Calculations on a sheet of W2Ti2STe7 with DFT-LDA yield a workfunction of 5.06 eV.

Calculations on ZrO2 (Pca21) with GGA-PBEsol yield a cell volume per atom of 11.3 Å³ per atom. In the lab, ZrO2 (Pca21) shows a volume of 11.28 Å³/atom (diffraction).

Calculations on Si2TaTi (Cmmm) (-3% biaxial strain in the (001) plane) with RPBE yield a cell volume per atom of 15.2 Å³ per atom.

With MACE-MPA-0 (machine-learned potential), we obtain for AlB2-type VB2 (P6/mmm) (-1% biaxial strain in the (0001) plane) an energy relative to the unstrained structure of 3.565 meV per atom and a mean biaxial stress (tension positive) of -7.377 GPa.